With GGA-PBEsol, we obtain for tetragonal Pd2SrZr (space group P4/mmm) a lowest ω_opt(Γ) (< 0 if imaginary) of 66.04 cm⁻¹. With r²SCAN, we obtain for Li2AuBr (space group Fm-3m) a V/N of 20.0 Å^3/atom. Calculations on monoclinic AgBi3O6 (space group P2/m) with HSE yield a calculated direct gap Eg,dir of 1.689 eV. Experiment gives unstrained Ba2O9V3 (P21) a volume of 14.70 Å³/atom (diffraction). Calculations on monoclinic Ba2O9V3 (space group P2_1) (+1% (001) biaxial strain) with HSE12 yield a V/N of 15.2 Å^3/atom. As measured, unstrained AgF (Fm-3m) has a smallest direct gap of 4.63 eV (single crystal, direct transition at zone centre). Calculations on AgF (space group P63/mmc) (-2.4% biaxial strain in the (0001) plane) with MS-B86bl (remark: doubtful: the gap is so narrow that the bands may be crossed or inverted) yield a calculated direct gap Eg,dir of 0.542 eV. Calculations on monoclinic lanthanum hafnium oxide (La2Hf2O7) (space group C2/m) with GGA-PBEsol yield a θD from elastic constants of 254.8 K. Calculations on orthorhombic As2AuBa (space group Cmcm) with r²SCAN yield a ρ_calc of 7.993 g/cm3, a mean nearest-neighbour (NN) spacing of 2.827 angstrom, a lattice parameter a of 4.855 angstrom, a cell parameter along the b axis of 17.48 angstrom, a lattice parameter c of 4.742 angstrom and an average distance from the Au site to its 5 nearest neighbors of 2.659 angstrom. With r²SCAN, we obtain for hexagonal GaHf2O (space group P6_3/mmc) (remark: without LO-TO splitting) a highest phonon wavenumber at q = 0 (without LO–TO splitting) of 450 cm⁻¹. Calculations on cubic Hf3InN4 (space group Pm-3m) with GGA-PBEsol yield a V/N of 11.8 Å^3/atom. With PET-MAD-S 1.6+D3(BJ) (machine-learned potential), we obtain for monoclinic S4TeZr (space group P2/m) a V/N of 23.8 Å^3/atom. With PET-OMat-S+D3(BJ) (machine-learned potential), we obtain for cubic Ca6O8Sn (space group Fm-3m) a V/N of 14.4 Å^3/atom. With PET-OMat-S (machine-learned potential), we obtain for orthorhombic GeSi (space group Pmma) (+3% (010) biaxial strain) a V/N of 23.0 Å^3/atom.